Computed values

[GFN1-xTB (tight binding)] NaCl-type gallium(III) phosphide: volume = 19 Å³/atom [experimental value: GaP (F-43m): volume 20.24 Å³/atom (diffraction)]